How well do first-principles methods describe Pd2TiIn (Fm-3m)?

Lattice constant a
- experiment: 6.365 Å
- calculated, rev-vdW-DF2: 6.408 Å
- calculated, PBEsol: 6.36 Å
- calculated, revPBE+D3: 6.332 Å
- calculated, HSE06: 6.406 Å
- calculated, LDA: 6.299 Å
- calculated, revTPSS: 6.362 Å
- calculated, PBE+D3: 6.37 Å
- calculated, MS2: 6.374 Å
- calculated, r2SCAN+D3: 6.364 Å
- calculated, BLYP: 6.564 Å
- calculated, PBE0: 6.421 Å
- calculated, SCAN: 6.374 Å
- calculated, PBE: 6.455 Å
- calculated, r²SCAN: 6.401 Å